Task: estimate the PBE result for Na$_{4}$PtCrSe$_{4}$ in No. 4.
Answer: calculated least direct gap 0.88 eV

Q: What does r²SCAN give for PmCl$_{2}$F in No. 15?
A: The formation energy is -3.3 eV per atom.

Task: estimate the r²SCAN result for Lu2NiBC2 in P4/nmm.
Answer: volume 12 Å³ per atom

Q: What does r²SCAN give for half-Heusler LiCdAs (NSP calculation)?
A: The shear modulus is 34 GPa and the Young's modulus is 84 GPa.

Q: What does r2SCAN+rVV10 give for GdScF6 in R-3?
A: The calculated least direct gap is 7.03 eV.

Task: estimate the a test of r2SCAN+rVV10's magnetic order (no splitting calculated) result for Cs2MnSe2 in Ibam.
Answer: mean altermagnetic splitting in HSE06 0.000 eV

Q: What does r2SCAN+rVV10 give for Mg$_{2}$CdAs$_{2}$ in No. 6?
A: The volume is 22 Å³ per atom.

Task: estimate the PET-MAD result for Na2CdS2 in Pbcn (temperature: 800).
Answer: mean linear thermal expansion from 300 K to 800 K in dynamics under a universal potential 25.1 10⁻⁶/K and largest less least expansion among the cell's axes, from 300 K to 800 K, in dynamics under a universal potential 82.4 10⁻⁶/K

Q: What does r2SCAN+rVV10 give for Cs$_{2}$Ca$_{2}$BrCl$_{5}$ in No. 83?
A: The calculated band gap is 5.9 eV.

Q: What does PBE give for PbSnS2 in R-3m?
A: The volume is 26 Å³ per atom.

Task: estimate the r²SCAN result for Ca$_{2}$LuTaO$_{6}$ in No. 14.
Answer: density 6.91 g/cm³, energy above competing phases -11 meV/atom and cohesive energy 6.83 eV/atom

Task: estimate the r²SCAN result for lithium chromium titanium oxide (LiCrTiO$_{4}$) in No. 74.
Answer: density 3.97 g/cm³, energy above competing phases -8 meV/atom and cohesive energy 5.84 eV/atom

Task: estimate the r²SCAN result for Ba$_{2}$Ag$_{9}$Al$_{8}$ in No. 166.
Answer: volume 20 Å³ per atom

Task: estimate the r²SCAN result for TlBa2RuO6 in C2/m.
Answer: volume 15 Å³ per atom

Q: What does r²SCAN give for KCu$_{3}$S$_{2}$ in No. 12?
A: The density is 4.58 g/cm³, the energy above competing phases is 23 meV/atom and the cohesive energy is 3.65 eV/atom.
Experimentally, KCu3S2 (C2/m) has a density of 4.46 g/cm³ (CsAg3S2 type, X-ray density, X-ray diffraction).

Q: What does r²SCAN give for BaFeSi2O6 in I4/mmm?
A: The density is 4.04 g/cm³, the energy above competing phases is 35 meV/atom and the cohesive energy is 6.10 eV/atom.

Q: What does r²SCAN give for UMo$_{2}$B$_{6}$ in No. 71 (NSP calculation)?
A: The bulk modulus is 264 GPa.

Q: What does r2SCAN+U give for ZnFe$_{5}$O$_{8}$ in No. 17?
A: The density is 5.25 g/cm³ and the energy above competing phases is 5 meV/atom.

Q: What does r2SCAN linear response give for PbVO3 in P4mm?
A: The Curie-Weiss temperature by linear response is -69 K.

Task: estimate the r²SCAN result for KCuMoS4 in I-4.
Answer: density 3.11 g/cm³, energy above competing phases 9 meV/atom and cohesive energy 4.01 eV/atom

Task: estimate the r²SCAN result for MnNiGe in P-62m.
Answer: calculated band gap 0.0 eV

Task: estimate the PBE result for Hf$_{4}$OsCu$_{3}$ in No. 141.
Answer: formation energy -0.3 eV per atom

Task: estimate the r2SCAN+rVV10 result for ThXeO$_{4}$F$_{4}$ in No. 216.
Answer: density 2.69 g/cm³, energy above competing phases 979 meV/atom and cohesive energy 3.42 eV/atom

Q: What does r²SCAN give for V$_{5}$Te$_{4}$ in No. 12 (NSP calculation)?
A: The volume is 21 Å³ per atom.

Task: estimate the r2SCAN+rVV10 result for TaSiAs in No. 129.
Answer: volume 16 Å³ per atom
Measurements on it find a volume of 16.03 Å³/atom (diffraction).

Q: What does r²SCAN give for dibarium titanate (Ba$_{2}$TiO$_{4}$) in No. 70?
A: The volume is 19 Å³ per atom.
When Ba2TiO4 (P21/c) is measured, the volume is 17.65 Å³/atom (diffraction).

Task: estimate the r²SCAN result for WMnB$_{2}$ in No. 109.
Answer: net magnetic moment 0.0 μB per atom

Task: estimate the PBE result for CeMg$_{5}$As$_{4}$ in No. 12.
Answer: largest atomic moment 1.10 μB, magnetisation 0.07 T, size of the spin polarisation at Fermi level 68 % and lead of parallel spins over the best other order 1 meV per magnetic atom

Q: What does r2SCAN+U+rVV10 give for VReBr$_{6}$ in No. 157?
A: The largest atomic moment is 2.31 μB and the magnetisation is 0.00 T.

Task: estimate the HSE06 result for RbHgF$_{3}$ in No. 123.
Answer: volume 18 Å³ per atom
In the lab, RbHgF3 (Pm-3m) shows a volume of 17.86 Å³/atom (diffraction).

Q: What does r²SCAN give for Mn3O2(SO4)2 in P21/c?
A: The largest atomic moment is 3.98 μB, the magnetisation is 0.00 T and the lead of parallel spins over the best other order is -3 meV per magnetic atom.

Q: What does HSE06 give for sodium hexafluoroscandate (Na$_{3}$ScF$_{6}$) in No. 14?
A: The calculated least direct gap is 9.32 eV.